Within PBE+D3(BJ), NbMo2ReS8 (P-6m2) (-0.8% biaxial strain in the (0001) plane) is found to have a lattice parameter along the a axis of 3.177 Å, a c-axis length of 23.79 Å, a mass per unit volume of 5.810 g/cm3, a mean nearest-neighbour distance of 2.409 Å, a minimum first-shell coordination distance d_min of S of 2.387 Å and a d_max from S to its first coordination shell of 2.439 Å.

Cu2MnGaSe4 (I-4) (-0.8% biaxial strain in the (001) plane) was studied in PBE, where its lattice parameter along the a axis equals 5.586 Å, its c-axis length equals 11.49 Å, its mass per unit volume equals 5.257 g/cm3, its mean nearest-neighbour distance equals 2.431 Å, its minimum first-shell coordination distance d_min of Cu equals 2.419 Å and its d_max from Cu to its first coordination shell equals 2.421 Å.

Within PBE+D3(BJ), BiInSb2Te6 (R3m) (at 0.5 GPa) is found to have a lattice parameter along the a axis of 4.290 Å, a c-axis length of 58.88 Å, a mass per unit volume of 7.076 g/cm3, a mean nearest-neighbour distance of 3.016 Å, a minimum first-shell coordination distance d_min of Bi of 3.048 Å and a d_max from Bi to its first coordination shell of 3.240 Å.

CdHg2ZnS4 (Amm2) (+3% biaxial strain in the (100) plane) was studied in PBEsol, where its lattice parameter along the a axis equals 3.932 Å, its unit-cell edge length b equals 8.373 Å, its c-axis length equals 11.84 Å, its mass per unit volume equals 6.025 g/cm3, its mean nearest-neighbour distance equals 2.459 Å and its minimum first-shell coordination distance d_min of S equals 2.387 Å.

A 2D sheet of GeBi2Te4 was studied in r2SCAN, where its lattice parameter along the a axis equals 4.319 Å, its mean nearest-neighbour distance equals 3.022 Å, its thickness excluding van der Waals radii equals 11.34 Å, its minimum first-shell coordination distance d_min of Ge equals 2.839 Å and its d_max from Ge to its first coordination shell equals 2.839 Å.

PtNiCu2Al4 (Pmmm) was studied in PBE, where its lattice parameter along the a axis equals 3.004 Å, its unit-cell edge length b equals 5.927 Å, its c-axis length equals 6.023 Å, its mass per unit volume equals 7.570 g/cm3, its mean nearest-neighbour distance equals 2.569 Å and its minimum first-shell coordination distance d_min of Al equals 2.546 Å.

CsRbFCl (P4/mmm) was studied in PBEsol, where its lattice parameter along the a axis equals 4.631 Å, its c-axis length equals 6.188 Å, its mass per unit volume equals 3.414 g/cm3 and its mean nearest-neighbour distance equals 3.094 Å.

Within PBE+D3(BJ), InGa3SeS3 (P3m1) (+0.8% biaxial strain in the (0001) plane) is found to have a lattice parameter along the a axis of 3.729 Å, a c-axis length of 15.71 Å, a mass per unit volume of 4.383 g/cm3, a mean nearest-neighbour distance of 2.433 Å, a minimum first-shell coordination distance d_min of S of 2.380 Å and a d_max from S to its first coordination shell of 2.501 Å.

Within PBE, a sheet of Mo3WTe8 is found to have a lattice parameter along the a axis of 6.936 Å, a unit-cell edge length b of 12.69 Å, a mean nearest-neighbour distance of 2.744 Å and a thickness excluding van der Waals radii of 4.148 Å.

Within PBEsol, Cs2Ge2Cl3Br3 (Cm) is found to have a lattice parameter along the a axis of 7.665 Å, a unit-cell edge length b of 7.645 Å, a c-axis length of 10.90 Å, a mass per unit volume of 3.937 g/cm3, a mean nearest-neighbour distance of 2.750 Å and a lattice parameter β (conventional cell) of 90.39 deg.

Experiment gives SrTiO3 (Pm-3m) a = 3.9 Å (cubic perovskite, ceramic, 298 K, powder XRD) and a density of 5.12 g/cm³ (293 K). Within PBEsol, cubic SrTiO3 (Pm-3m) is found to have a lattice parameter along the a axis of 3.893 Å, a mass per unit volume of 5.164 g/cm3, a mean nearest-neighbour distance of 2.108 Å, a minimum first-shell coordination distance d_min of Ti of 1.946 Å and a d_max from Ti to its first coordination shell of 1.946 Å.

Within PBEsol, ZrWSi (P-62m) (at 3 GPa) is found to have a lattice parameter along the a axis of 6.992 Å, a c-axis length of 3.448 Å, a mass per unit volume of 10.34 g/cm3, a mean nearest-neighbour distance of 2.607 Å and a mean W-site bond distance (CN = 12) of 2.865 Å.

When MgGeN2 (Pna21) is measured, a = 5.502, b = 6.625, c = 5.184 Å (293 K, powder XRD, on the paper's own axes). When unstrained MgGeN2 (Pna21) is measured, the density is 4.41 g/cm³ (X-ray density, X-ray powder diffraction). wurtzite-derived magnesium germanium nitride (+1.5% biaxial strain in the (001) plane) was studied in PBEsol, where its lattice parameter along the a axis equals 5.581 Å, its unit-cell edge length b equals 6.719 Å, its c-axis length equals 5.123 Å, its mass per unit volume equals 4.320 g/cm3, its mean nearest-neighbour distance equals 1.926 Å and its minimum first-shell coordination distance d_min of N equals 1.861 Å.

Within PBEsol, V3PdCu3Mg (P4mm) is found to have a lattice parameter along the a axis of 3.766 Å, a c-axis length of 7.473 Å, a mass per unit volume of 7.430 g/cm3, a mean nearest-neighbour distance of 2.571 Å, a minimum first-shell coordination distance d_min of Mg of 2.572 Å and a d_max from Mg to its first coordination shell of 2.794 Å.

Within PBEsol, SnSi4C5 (Imm2) (at 4 GPa) is found to have a lattice parameter along the a axis of 3.146 Å, a unit-cell edge length b of 15.81 Å, a c-axis length of 4.458 Å, a mass per unit volume of 4.361 g/cm3 and a mean nearest-neighbour distance of 1.894 Å.

Within PBE, Fe5NiO8 (R-3m) (remark: not the ground state) is found to have a lattice parameter along the a axis of 5.960 Å, a c-axis length of 14.67 Å, a mass per unit volume of 5.144 g/cm3 and a mean nearest-neighbour distance of 1.961 Å.